Calculated properties

## AgNiPCl (#160)
r²SCAN results
remark: doubtful: it includes the strain energy of another functional's geometry
formation energy from the elements: -0.25 eV atom⁻¹

## CaCu3Ru4O12 (Im-3)
LAK results
remark: doubtful: the cell isn't fully relaxed
cell volume per atom: 10.6 A^3/atom
experiment: volume 10.25 Å³/atom (diffraction)

## MnS2 (#227), +0.75% uniaxial strain along [111]
MACE-MPA-0 (machine-learned potential) results
cell volume per atom: 18.8 A^3/atom
experiment: unstrained MnS2 (Pa-3): volume 18.76 Å³/atom (diffraction)

## GaBNP (#187)
DFT-LDA results
calculated band gap: 0.00 eV

## CdZn3O4 (#1), P1 order with 42% unlike pairs
SevenNet-0+D3(BJ) (machine-learned potential) results
total energy with respect to the Cm-ordered phase: 0.000 meV per atom

## GeSSe, ultrathin sheet
r²SCAN results
remark: doubtful
EA: 5.93 eV

## V2SSe3 (#164)
PBE+D3(BJ) results
bulk modulus B: 49 GPa

## α-GaPO4 (#152)
GGA-PBEsol results
cell volume per atom: 13.0 A^3/atom
experiment: volume 12.74 Å³/atom (293 K, diffraction)

## HfMoCN (#174), at 12 GPa
GGA-PBEsol results
cell volume per atom: 11.2 A^3/atom

## Sr2ScTe3F (I4mm), at 3 GPa
HSE results
calculated E_g (direct): 1.494 eV

## WSeS (Cm), +1% biaxial strain in the (001) plane
HSE06@PBE results
calculated E_g (direct): 1.508 eV
experiment: WSeS (alloy, P63/mmc): optical gap 1.77 eV (1 layer, micro-photoluminescence peak)

## Ni2Cu3Al3 (#12), -1.5% biaxial strain in the (010) plane
EAM (force field) results
cell volume per atom: 13.1 A^3/atom